First-principles data

[r²SCAN+SOC] PtPdSi4 in P4/mmm, at 15 GPa: density of states within about 0.2 eV of the Fermi energy = 0.193 states/eV per atom
[DFT (PBEsol)] Na3LuO3 in Pm-3m, no. 221 (remark: without LO-TO splitting): highest phonon wavenumber at q = 0 (without LO–TO splitting) = 406 cm-1
[HISS] Tl3VSe4 in I-43m, no. 217, +4.5% equibiaxial strain in (111): calculated smallest direct gap = 2.491 eV
[DFT (PBEsol)] IrAu3 in Pm-3m, no. 221 (remark: doubtful): density of states within about 0.2 eV of the Fermi energy = 0.857 states/eV per atom
[PET-MAD-S 1.6 (machine-learned potential)] Sr3CaPt6Zn2 in R3m, no. 160: bulk elastic modulus = 107 GPa
[r²SCAN+rVV10] Hf3TeSe in Cmcm (remark: doubtful: it includes the strain energy of another functional's geometry): mixing energy relative to Hf3Te2 and Hf3Se2 in the I4/mmm structure = 10.34 meV/atom
[HSE06 hybrid DFT] Ag2PbBr4 in C2/m, no. 12, -0.75% equibiaxial strain in (010) (remark: doubtful: the k-points may have missed a band edge, or a crossing of bands): calculated electronic band gap = 3.50 eV
[r2SCAN meta-GGA] Zr3RhZn3Ge2 in P-62m, no. 189: mass density = 7.776 g/cm3, average nearest-neighbour interatomic distance = 2.607 angstrom, a = 6.608 angstrom, c-axis length = 4.054 angstrom, mean distance d_avg of the 12 nearest atoms from the Zn site = 2.862 angstrom
[DFT (PBEsol)] ScAlN2 in I4_1/amd, no. 141, under 12 GPa pressure (remark: doubtful): lattice thermal conductivity κL along c at 300 K = 19.92 W/(m K)
[r²SCAN+D3(BJ)] Zr3TiS8 in R-3m, no. 166, under 4 GPa pressure: volumetric change = -8.361 %
[LAK] cubic perovskite BaFeO3, +2.4% (111) biaxial strain, out-of-plane dimension fixed: net spin moment = 0.84 Bohr magnetons per atom [observed: unstrained BaFeO3 (cubic perovskite, Pm-3m): saturation moment per atom = 0.7 μB (powder, in a saturating field, magnetisation)]
[HSE06 hybrid DFT] BaZn2Si in R-3m, no. 166: bulk elastic modulus = 43 GPa